{"formula": "BiO2", "sg": "C2/c", "case": "+1% uniaxial strain along [001]", "xc": "r²SCAN", "energy relative to the unstrained cell [meV/atom]": 0.435, "uniaxial stress, positive in tension [GPa]": 0.954}
{"formula": "Na2ScSbTe4", "sg": "P2/m", "xc": "r2SCAN+D3(BJ)-ATM", "mean electronic relative permittivity": 10.60, "long-wavelength refractive index (mean over directions)": 3.255}
{"formula": "F6NaRb2Rh", "sg": "Fm-3m", "xc": "HSE06", "calculated band gap [eV]": 4.5}
{"formula": "Ba2O6RhV", "sg": "Fm-3m", "xc": "PBEsol", "Poisson's ratio (Hill average)": 0.284, "longitudinal speed of sound in a polycrystal [km/s]": 6.549, "transverse speed of sound in a polycrystal [km/s]": 3.595, "elastic Debye temperature [K]": 519.2}
{"formula": "Al3As4Ga2Sb", "sg": "R3m", "xc": "PBEsol", "formation energy [eV per atom]": -0.3}
{"formula": "AsGa2InS3", "sg": "Cm", "xc": "r²SCAN", "hole mass (harmonic mean over directions) [m_e]": 0.752}
{"formula": "Ga5P2Sb3", "sg": "R3m", "xc": "PET-MAD-S 1.6 (machine-learned potential)", "formation energy [eV per atom]": -0.3}
{"formula": "AgHg2I5", "sg": "P1", "xc": "rev-vdW-DF2", "volume [Å³ per atom]": 40}
{"formula": "BiCa2Rb2Sb", "sg": "P4mm", "case": "on the lattice of K2Ca2SbBi", "xc": "HISS+SOC", "calculated smallest direct gap [eV]": 1.778}
{"formula": "Cs5H3F2", "sg": "C2/m", "xc": "PET-MAD-S 1.6 (machine-learned potential)", "remark": "without LO-TO splitting", "highest zone-center phonon frequency [cm⁻¹]": 664}
{"formula": "B4N2AsP", "sg": "Pm", "xc": "GFN1-xTB (tight binding)", "remark": "without LO-TO splitting", "highest zone-center phonon frequency [cm⁻¹]": 968}
{"formula": "Br2I4InRb2Sc", "sg": "P-1", "xc": "HSE06", "calculated smallest direct gap [eV]": 2.904}
{"formula": "Ba2CuNi", "sg": "R3m", "xc": "optPBE-vdW", "remark": "without LO-TO splitting", "highest zone-center phonon frequency [cm⁻¹]": 152}
{"formula": "CuNiSb2", "sg": "P-3m1", "xc": "PBEsol", "formation energy [eV per atom]": -0.2}
{"formula": "GeSSeSn", "sg": "R3m", "xc": "LDA", "remark": "doubtful", "hole mass (harmonic mean over directions) [m_e]": 0.265}
{"formula": "Au3KNa2PSb", "sg": "R3m", "case": "-1.6% biaxial strain in the (0001) plane", "xc": "LDA", "calculated band gap [eV]": 0.0}
{"formula": "AlSb", "sg": "F-43m", "case": "+0.75% shear strain between [110] and [001]", "xc": "TASK", "calculated smallest direct gap [eV]": 2.971, "measured": "unstrained AlSb (F-43m): smallest direct gap = 2.3 eV"}
{"formula": "NbSiY", "sg": "P4/nmm", "xc": "rev-vdW-DF2", "volume [Å³ per atom]": 21}
{"formula": "Cd2HgSTe2", "sg": "Cm", "xc": "r2SCAN0+SOC", "calculated smallest direct gap [eV]": 1.542}
{"formula": "AgCuSn", "sg": "Amm2", "xc": "PET-OMat-S (machine-learned potential)", "remark": "without LO-TO splitting", "highest zone-center phonon frequency [cm⁻¹]": 166}
{"formula": "F", "sg": "P63/m", "xc": "rVV10", "lowest optical phonon at the zone centre (negative if imaginary) [cm⁻¹]": -54.68}
{"formula": "La4N3", "sg": "I4/mmm", "xc": "r2SCAN+SOC", "volume [Å³ per atom]": 21}
{"formula": "B2BaMgS6Sr", "sg": "Cm", "case": "-1% biaxial strain in the (100) plane", "xc": "r²SCAN", "remark": "without LO-TO splitting", "highest zone-center phonon frequency [cm⁻¹]": 866}
{"formula": "BeO2", "sg": "Pa-3", "case": "-1% biaxial strain in the (001) plane", "xc": "PBEsol", "remark": "without LO-TO splitting", "highest zone-center phonon frequency [cm⁻¹]": 950}
{"formula": "Mg3Te2S", "sg": "Cc", "case": "+0.75% biaxial strain in the (001) plane", "xc": "M05-2X", "calculated band gap [eV]": 5.1}
{"formula": "IrPSb", "sg": "P21/c", "case": "+3% biaxial strain in the (001) plane, other dimensions held", "xc": "PBEsol", "remark": "doubtful", "mean electronic relative permittivity": 21.79, "long-wavelength refractive index (mean over directions)": 4.668}
{"formula": "As2HfNi2", "sg": "P-3m1", "xc": "LDA", "remark": "doubtful: it includes the strain energy of another functional's geometry", "formation energy [eV per atom]": -0.6}
{"formula": "AuP3Si2Sr", "sg": "P21/m", "xc": "HISS", "calculated band gap [eV]": 1.4}
{"formula": "Bi2Cs2O5", "sg": "P1", "case": "-0.75% uniaxial strain along [100]", "xc": "r²SCAN", "remark": "doubtful: this method may have relaxed the cell to another structure than the given one", "static dielectric constant": 10}
{"formula": "AuCa2Pd3", "sg": "R-3m", "xc": "MACE-MPA-0 (machine-learned potential)", "shear modulus (Hill average) [GPa]": 36.88, "Young's modulus (Hill average) [GPa]": 95.75, "elastic constant C11 [GPa]": 131.7, "elastic constant C12 [GPa]": 50.36, "elastic constant C13 [GPa]": 50.64, "elastic constant C33 [GPa]": 145.0}
{"formula": "MgS2Se2Zn3", "sg": "R3m", "xc": "HSE06", "calculated smallest direct gap [eV]": 0.992}
{"formula": "quaternary Heusler MnCoNiSn", "sg": "F-43m", "case": "+1% biaxial strain in the (001) plane, other dimensions held", "xc": "HSE06", "remark": "without LO-TO splitting", "highest zone-center phonon frequency [cm⁻¹]": 223}